Cs3H2F (space group I4/mmm), (100) slab, 4.3 Å slab by hybrid DFT (HSE06) → computed bandgap energy 3.09 eV
CaSiN2 (space group I-42d), (110) slab, 5.5 Å slab by hybrid DFT (HSE06) → computed bandgap energy 3.37 eV [observed: bulk CaSiN2 (orthorhombic, Pbca): optical gap 4.16 eV (powder, diffuse reflection spectrum)]
FeHf4 (space group I4/m) by LDA+SOC → computed bandgap energy 0.00 eV
SnHg2GeP4 (space group I-4) by hybrid DFT (HSE06) → computed bandgap energy 0.62 eV
Al2Cs2P2S (space group C2/m), (010) slab, 9.9 Å slab by hybrid DFT (HSE06) → computed bandgap energy 2.31 eV
InScSr (space group P4/nmm), (100) slab, 12.3 Å slab by rMS-RPBEl (remark: doubtful: the gap is so narrow that the bands may be crossed or inverted) → computed bandgap energy 0.12 eV
V2TiBaO8 (space group P-3m1), (10-10) slab, 4.8 Å slab by DFT (r2SCAN) → computed bandgap energy 0.33 eV
Ru4YP12 (space group Im-3) by DFT (PBEsol) → computed bandgap energy 0.00 eV [observed: band gap 0 eV (filled skutterudite, a metal, no gap)]
fct PtFe by MS1 → computed bandgap energy 0.00 eV
ZrSiO4 (space group I4_1/amd) by hybrid DFT (HSE06) → computed bandgap energy 6.52 eV [observed: band gap 7.1 eV (estimate from synchrotron-excited luminescence spectra)]
Au2ZrHf (space group P4mm) by r2SCAN+SOC → computed bandgap energy 0.00 eV
Ti4Ru5Sn (space group P4/mmm), (110) surface, 4.3 Å film by HISS → computed bandgap energy 0.00 eV